Computed values

Compound, Space group, System, Theory, Remark, Result, expt.
Nb2S5, Cmmm, -, PET-MAD-S 1.6 (machine-learned potential), -, volume 24.9 Å³ per atom, -
GaAlN2, P3m1, +1% biaxial strain in the (11-20) plane, DFT (PBEsol), -, strain energy per atom 2.650 meV atom⁻¹; ⟨σ∥⟩ (tension positive) 3.959 GPa, -
zircon-type yttrium phosphate, -, -, r2SCAN meta-GGA, -, lowest zone-center optical phonon frequency (negative if imaginary) 116.4 cm⁻¹, -
C36 TiCo₂, P6₃/mmc, uniaxial strain ε = -2% along [0001], DFT (PBEsol), -, net magnetization 0.19 Bohr magnetons per atom, -
wurtzite aluminum nitride, -, -, r2SCAN meta-GGA, -, volume 10.5 Å³ per atom, volume = 10.43 Å³/atom (diffraction)
W4SSe7, P3m1, "+2.4% biaxial strain in the (0001) plane, other dimensions held", PBE0@PBE, "doubtful: the step to a band edge, which was taken from another method's bands, may not hold here", calculated band-gap energy 1.63 eV, -
Zn2Cd3Sn3O8, P4mm, at 4 GPa, PBE+D3(BJ), -, volume 13.5 Å³ per atom, -
β-antimony tetroxide, C2/c, uniaxial strain ε = -0.8% along [001], PBEsol+D3(BJ), -, average electron effective mass 0.78 m_e, -
HfZr₂TiO₈, C222, -, DFT (PBEsol), -, "calculated direct gap Eg,dir 3.035 eV", -
KMnAsO₄, Pna2₁, -, PBE+U, -, formation energy -2.04 eV per atom, -
ordered Sc₀.₅In₀.₅N, C2/m, under biaxial strain of -1% in the (001) plane, DFT (PBEsol), -, volume 11.8 Å³ per atom, -
NbNi4Sn, F-43m, -, WC, doubtful: the smearing may have much effect on the result, mean density of states in a window of roughly ±0.2 eV centred on EF 1.040 states/eV per atom; highest spin magnetic moment among all atomic sites 0.000 μB, -
SiC (silicon carbide), P6₃/mmc, -, GFN1-xTB (tight binding), -, structural energy difference relative to the P3m1 form 850.1 meV atom⁻¹, -
InGaNAs, R3m, -, PET-MAD-S 1.6 (machine-learned potential), -, formation energy -0.22 eV per atom, -
Ge₂Sc₂SeTe₄, Cm, -, r2SCAN meta-GGA, -, "calculated direct gap Eg,dir 1.169 eV", -
In₂GaAlN₄, P3m1, pressurized to 12 GPa, HSE06@PBE, -, calculated band-gap energy 1.85 eV, -
rock-salt ScN, Fm-3m, -, r2SCAN meta-GGA, -, volume 11.5 Å³ per atom, volume = 10.94 Å³/atom (diffraction)
rock-salt TiN, Fm-3m, -, DFT (PBE), -, mean density of states in a window of roughly ±0.2 eV centred on EF 0.422 states/eV per atom; mean Fermi velocity ⟨vF⟩ 7.051 10⁵ m/s; polycrystalline shear modulus in the Voigt-Reuss-Hill approximation 188.6 GPa; E_VRH 461.8 GPa; single-crystal elastic constant C11 578.3 GPa; single-crystal elastic constant C12 129.8 GPa, "shear modulus = 176.2 GPa, Young's modulus = 450 GPa (298 K), C11 = 625 GPa (cubic), C12 = 165 GPa (cubic)"
KYHf₂O₆, Amm2, -, HSE06@PBE, -, "calculated direct gap Eg,dir 6.250 eV", -
CoIr₃Ni₂Si₃, P3m1, -, vdW-DF-C09, -, net magnetization 0.29 Bohr magnetons per atom, -
Pb₂SnI₆, P3m1, under biaxial strain of +1.5% in the (0001) plane, PBE0@PBE, -, "calculated direct gap Eg,dir 3.271 eV", -
W₂Mo₂Se₅Te₃, P3m1, sheared by +3.6% between the [112̄0] and [11̄00] axes, PBE+D3(BJ), -, "calculated direct gap Eg,dir 1.020 eV", -
GeSiN₂O, P2₁, "ε_biax = +3% in the (100) plane, all other strains zero", DFT (PBEsol), -, "calculated direct gap Eg,dir 2.946 eV", -
Li2SbNbO6, R-3, "+1.5% uniaxial strain along [0001], other dimensions held", HSE06@PBE, -, calculated band-gap energy 4.62 eV, -